First-principles data

According to r²SCAN-L, cubic NiSe2 has a cell volume per atom of 17.6 A^3/atom. Measurements on it find a volume of 17.65 Å³/atom (diffraction).

According to r²SCAN-L, Co2B (I4/mcm) has a cell volume per atom of 8.7 A^3/atom. Measurements on it find a volume of 8.85 Å³/atom (diffraction).

According to vdW-DF2, KPb2Cl5 (P2_1/c, no. 14) has a C33 of 37.0 GPa, a C44 of 11.6 GPa and a C66 of 13.0 GPa.

According to revPBE, B2 RhGa (Pm-3m) has a cell volume per atom of 14.2 A^3/atom. Measurements on it find a volume of 13.55 Å³/atom (diffraction).

At the MS2 level, BaSn2S5 (Pccn) shows a cell volume per atom of 26.1 A^3/atom. When it is measured, the volume is 25.21 Å³/atom (293 K, diffraction).

At the revPBE level, zinc-blende GaAs (F-43m) shows a G (polycrystalline average) of 39.4 GPa, a tensile modulus (isotropic) of 96.0 GPa, an effective isotropic Poisson ratio of 0.217, a C11 of 94.2 GPa, a C12 of 37.8 GPa and a C13 of 37.8 GPa. Measurements on it find a shear modulus of 46.6 GPa, a Young's modulus of 117 GPa, a Poisson's ratio of 0.25, a C11 of 118.8 GPa (zinc blende) and a C12 of 56.6 GPa (zincblende).

At the revPBE+D3 level, TaNi3 (P2_1/m, no. 11) shows a total magnetic moment per atom of 0.00 μB per atom.

According to r²SCAN+D4, α-Fe2SiO4 (remark: in its own antiferromagnetic order) has a total magnetic moment per atom of 0.00 μB per atom.

At the PBE+D3 level, AuBe5-type ZrNi5 shows a lattice parameter a of 6.631 Å. In experiments on it, a = 6.71 Å (powder X-ray diffraction).

At the PBE0 level, defect chalcopyrite ZnIn2Te4 (structure from r2SCAN with the rVV10 vdW correction) shows a calculated bandgap energy of 2.33 eV. When ZnIn2Te4 (I-4) is measured, the band gap is 1.4 eV (indirect, photoconductivity).

According to vdW-DF2, δ3-MoN has a lattice parameter a of 5.909 Å and a c lattice constant of 5.763 Å. Experimentally, it has a = 5.725, c = 5.608 Å (hexagonal, superstructure cell with doubled axes).

According to r²SCAN+D3, NbPt3 (P2_1/m, no. 11) has a lattice parameter a of 4.874 Å, a lattice constant b of 5.543 Å, a c lattice constant of 9.300 Å and a lattice parameter β of 100.64 deg. When it is measured, b = 5.537 Å (on the paper's own axes).

According to vdW-DF3-opt2, MoBr3 (Pmmn, no. 59) has a formation enthalpy of -0.55 eV/atom. When MoBr3 (phase not stated) is measured, the formation enthalpy is -284 kJ/mol, or -0.736 eV/atom (298 K).

At the hybrid DFT (HSE06) level, GdAl2 (Fd-3m) shows a K0 of 81 GPa. When it is measured, the bulk modulus is 75.3 GPa.

At the r²SCANh level, alpha-Bi2Te3 shows a calculated bandgap energy of 1.28 eV. In the lab, it shows a band gap of 0.15 eV (rhombohedral tetradymite, spectroscopy).

At the DD-RSH-CAM with spin-orbit coupling level, CsVO3 (Pbcm, no. 57) (r²SCAN-relaxed geometry) shows a calculated min. direct gap of 7.11 eV.

According to optB88-vdW, orthorhombic ZnSiN2 has a formation enthalpy of -0.91 eV/atom.

According to CAM-B3LYP, Rb2CuVS4 (Fddd, no. 70) (structure from r2SCAN with the rVV10 vdW correction) has a calculated min. direct gap of 5.39 eV.

According to DFT (PBEsol), LiV3O8 (P2_1/m, no. 11) has a cell volume per atom of 11.2 A^3/atom. As measured, LiV3O8 (P21/m) has a volume of 11.48 Å³/atom (diffraction).

At the PBE+D3 level, BaMn2Sb2 (I4/mmm) (remark: D3 may have made this false) shows a spin magnetic moment of Mn of 3.62 μB. Measurements on it find an ordered moment of 3.83 μB (tetragonal ThCr2Si2-type, single crystal, for Mn, 6 K, single-crystal neutron diffraction).

At the hybrid DFT (HSE06) level, Mg3Al2Si3O12 (Ia-3d, no. 230) shows a formation enthalpy of -2.96 eV/atom. Experimentally, it has a formation enthalpy of -6285 kJ/mol, or -3.257 eV/atom (pyrope, 298.15 K).

According to vdW-DF2, stibnite Sb2S3 (Pnma, no. 62) (remark: without LO-TO splitting) has a maximum zone-center phonon frequency (no LO-TO splitting) of 304 cm^-1.

According to DFT (PBE), EuPd2Si2 (I4/mmm) (remark: the same as without the splitting, since it is a metal in PBE) has a highest Γ-point phonon frequency including LO-TO splitting of 354 cm^-1.

At the MS2 level, monoclinic CuF2 (P2_1/c, no. 14) (remark: in its own antiferromagnetic order) shows a total magnetic moment per atom of 0.00 μB per atom.